DFT results

B4Co2Cr (space group No. 71); r2SCAN meta-GGA; bulk modulus: 317 GPa
CCu3S4 (space group No. 121), -1% axial strain in the [001] direction; GGA-PBEsol; energy difference ΔE with respect to the unstrained lattice: 0.315 meV atom⁻¹; axial stress under uniaxial loading (tensile positive): -0.733 GPa
Pt3RhSi4Sr2 (space group No. 115); WC; ΔH_f: -1.0 eV atom⁻¹
HfKTe2 (space group No. 160); GGA-PBEsol; lowest optical-branch frequency at the BZ center (negative for an imaginary mode): 90.38 cm-1
BaO6PbTe (space group No. 149); TASK (remark: doubtful); hole effective mass (harmonic mean over directions): 6.046 mₑ
Ga2Mn2Yb (space group No. 139); r2SCAN meta-GGA (remark: not the ground state; 4f moments left out); magnetic moment: 1.5 μ_B/atom
Cr2O6ScV (space group No. 146); r2SCAN meta-GGA (remark: not the ground state); calculated VBM–CBM gap: 1.0 eV
ordered In0.25Al0.75Te (space group No. 186); PBEsol+D3(BJ); electron effective mass: 0.30 mₑ
dimanganese nitride (Mn2N) (space group No. 58), (001) biaxial strain, ε = +2%; GGA-PBEsol; electronic DOS in a window of about ±0.2 eV centered on the Fermi energy: 0.754 states/eV per atom; spin polarization near E_F: 3.46 %; maximum local spin moment: 1.740 μB; energy difference ΔE with respect to the unstrained lattice: 8.481 meV atom⁻¹; half-trace of the in-plane stress tensor (compression negative): 7.462 GPa [expt.: unstrained Mn2N (orthorhombic, Pbcn): ordered moment = 1.6 μB (for Mn, 120 K)]
Bi2ClLaO4 (space group No. 123), (001) biaxial strain, ε = -0.5%; r2SCAN meta-GGA; absorption edge at α = 10 μm⁻¹: 3.899 eV; spectral reflectance at 589 nm: 17.75 %; index of refraction at 589 nm: 2.456; extinction coefficient κ (λ = 589 nm): 0.015; index of refraction at 193 nm: 2.582; extinction coefficient κ (λ = 193 nm): 1.734
AlB2 (space group P6/mmm), +2% uniaxial strain along [1-100], other dimensions held; HSE12; electronic DOS in a window of about ±0.2 eV centered on the Fermi energy: 0.100 states/eV per atom; energy difference ΔE with respect to the unstrained lattice: 6.415 meV atom⁻¹; axial stress under uniaxial loading (tensile positive): 12.27 GPa
NiPt (space group No. 59), +2% axial strain in the [001] direction; GGA-PBEsol; electronic DOS in a window of about ±0.2 eV centered on the Fermi energy: 1.569 states/eV per atom; ⟨v_F⟩: 2.481 10⁵ m/s; spin polarization near E_F: -54.45 %; maximum local spin moment: 0.734 μB; magnetocrystalline anisotropy energy (positive for an easy axis): 0.604 meV atom⁻¹; magnetocrystalline anisotropy energy density (positive for an easy axis): 7.453 MJ/m³ [expt.: unstrained Ni0.5Pt0.5 (alloy, Fm-3m): ordered moment = 0.28 μB (for Ni, magnetic diffuse neutron scattering)]
ordered Mg0.8Hg0.2Te (space group No. 166), under 4 GPa; DFT-LDA; calculated VBM–CBM gap: 0.0 eV
anticotunnite lithium oxide, -0.75% axial strain in the [001] direction; HSE06 hybrid DFT; first-shell O bond distance (max.): 2.074 Å; average strain perpendicular to the loading direction: 0.137 %
CoSe5Ta (space group No. 63), +2.25% axial strain in the [100] direction; r²SCAN+rVV10; lattice constant a: 3.461 Å; b: 12.15 Å; c: 13.96 Å; ρ: 7.180 g/cc; mean NN distance: 2.422 Å; minimum first-shell coordination distance d_min of Se: 2.346 Å
WC-type ruthenium monoboride; r2SCAN meta-GGA; electronic DOS in a window of about ±0.2 eV centered on the Fermi energy: 0.261 states/eV per atom; ⟨v_F⟩: 7.000 10⁵ m/s
Ta4V5 (space group No. 164); SevenNet-0 (machine-learned potential); bulk modulus: 200 GPa
hexagonal close-packed platinum; GW (G0W0@PBEsol); calculated VBM–CBM gap: 0.0 eV [expt.: Pt (Fm-3m): band gap = 0 eV (a metal, no gap)]
MgCu2-type Al2Pu; rMS-RPBEl (remark: not the ground state); calculated VBM–CBM gap: 0.0 eV [expt.: band gap = 0 eV (MgCu2 type, metallic, no gap)]
In5La4Te13 (space group No. 55); r²SCAN+D4; electronic DOS in a window of about ±0.4 eV centered on the Fermi energy: 0.172 states/eV per atom
ordered HfZrCSe0.5S0.5 (space group No. 156), P3m1 atomic arrangement with 37% mixed pairs; DFT-LDA; calculated VBM–CBM gap: 0.0 eV
BiLa3Se2 (space group No. 164), under 1.5 GPa; r2SCAN meta-GGA; electronic DOS in a window of about ±0.2 eV centered on the Fermi energy: 0.467 states/eV per atom
KPbTa2O6 (space group Fm-3m); HSE03; calculated VBM–CBM gap: 0.0 eV
Al2As6GaIn3 (space group No. 21); AM05 (remark: doubtful: it includes the strain energy of another functional's geometry); ΔH_f: -0.3 eV atom⁻¹
AlO2SY (space group No. 99), (001) biaxial strain, ε = -3.6%; LAK; absorption edge at α = 10 μm⁻¹: 4.979 eV; spectral reflectance at 589 nm: 12.93 %; index of refraction at 589 nm: 2.123; extinction coefficient κ (λ = 589 nm): 0.000; index of refraction at 193 nm: 2.807; extinction coefficient κ (λ = 193 nm): 0.768
CuIn2 (space group No. 164); r2SCAN meta-GGA; ρ: 7.688 g/cc; mean NN distance: 2.803 Å; lattice constant a: 3.249 Å; c: 13.85 Å; mean distance d_avg of the 12 nearest atoms from the In site: 3.223 Å
potassium hexaiodotellurate (K2TeI6) (space group No. 148); rVV10; cell volume per atom: 42 A^3/atom
Rb3TaTe4 (space group No. 217), (001) biaxial strain, ε = +2.4%; HSE06 hybrid DFT; calculated direct gap E_g,dir: 2.099 eV; hole effective mass (harmonic mean over directions): 0.912 mₑ; energy difference ΔE with respect to the unstrained lattice: 4.440 meV atom⁻¹; half-trace of the in-plane stress tensor (compression negative): 0.578 GPa
FLuTe (space group No. 2), at the lattice parameters of InTeF; PBEsol+D3; calculated direct gap E_g,dir: 2.163 eV
Fe3N2 (space group No. 167), all spins aligned parallel; PBEsol+SOC; magnetic moment: 0.3 μ_B/atom
MgGa6Al (space group P4/mmm); AM05; electronic DOS in a window of about ±0.2 eV centered on the Fermi energy: 0.372 states/eV per atom
ordered ScIr2Sn0.5Ge0.5 (space group No. 129); r2SCAN meta-GGA; calculated VBM–CBM gap: 0.0 eV